First-principles data

[DFT-HSE06] CdMgO2(0 1 0) surface (space group #59), d_slab = 9.0 Å: calculated E_g (direct) = 3.007 eV
[DFT-r2SCAN] Ag2BGaO4 (space group #82): calculated E_g (direct) = 1.250 eV
[HSE06@PBE] SiGe (space group Cm): calculated E_g (direct) = 1.592 eV
[DFT-HSE06] BrClHTl(0 1 0) surface (space group #8), d_slab = 12.5 Å: calculated E_g (direct) = 4.447 eV
[HSEsol] MgAgCl3 (space group P-31m): calculated E_g (direct) = 4.572 eV
[HISS] AsIn4P2Sb (space group #156): calculated E_g (direct) = 0.199 eV
[DFT-HSE06] CdMg2S4Zn(0 1 0) surface (space group #8), d_slab = 8.0 Å: calculated E_g (direct) = 3.792 eV
[DFT-HSE06] Rb2Se5(0 1 0) surface (space group #12), d_slab = 8.5 Å: calculated E_g (direct) = 1.801 eV
[HISS] Cs2Sb(0 1 0) surface (space group #62), d_slab = 9.5 Å (remark: doubtful: the gap is so narrow that the bands may be crossed or inverted): calculated E_g (direct) = 0.172 eV
[DFT-r2SCAN] AgPS4Zn (space group #82): calculated E_g (direct) = 2.885 eV; vs experimental value: AgPS4Zn (Pna21): band gap = 2.76 eV (powder, optical gap)
[TM] Ga2BP3 (space group P3m1): calculated E_g (direct) = 1.002 eV
[DFT-PBEsol] SrZn2P2 (space group P-3m1), (11-20) surface, 6.1 Å film: calculated E_g (direct) = 0.795 eV; vs experimental value: bulk SrZn2P2 (P-3m1): smallest direct gap = 1.89 eV (powder, diffuse reflectance)
[HISS] SSn (space group #19): calculated E_g (direct) = 1.970 eV; vs experimental value: SSn (alpha-SSn, orthorhombic Pnma): smallest direct gap = 1.3 eV (single crystal, 300 K, spectroscopic ellipsometry)
[DFT-HSE06] FrGaS2(1 0 0) surface (space group #15), d_slab = 10.3 Å: calculated E_g (direct) = 3.364 eV
[DFT-HSE06] Rb2Se4Sn2Sr(0 1 0) surface (space group #12), d_slab = 8.4 Å: calculated E_g (direct) = 1.873 eV
[DFT-r2SCAN] PoZn (space group #216) (remark: doubtful: the gap is so narrow that the bands may be crossed or inverted): calculated E_g (direct) = 0.137 eV